Calculated properties

Zn2SO (space group P-4m2) by AM05 → mean atomic volume 15.3 A^3/atom
rhombohedral GeSe (space group #160) by rev-vdW-DF2 → mean atomic volume 23.1 A^3/atom [expt.: GeSe (Pnma): volume = 22.57 Å³/atom (diffraction)]
Mg5PbTe2Se4 (space group #8) by r²SCAN → mean atomic volume 29.9 A^3/atom
AgLiS (space group #139) by r²SCAN → mean atomic volume 22.6 A^3/atom
PrSbTe (space group #129) by GGA-PBEsol → mean atomic volume 28.3 A^3/atom
Bi5SbSeTe8 (space group #8) by PET-OMat-S+D3(BJ) (machine-learned potential) → mean atomic volume 32.8 A^3/atom
TaNbC2 (space group P-6m2) by GGA-PBE → mean atomic volume 13.2 A^3/atom
HgCd3Te4 (space group #221) by LDA → mean atomic volume 26.3 A^3/atom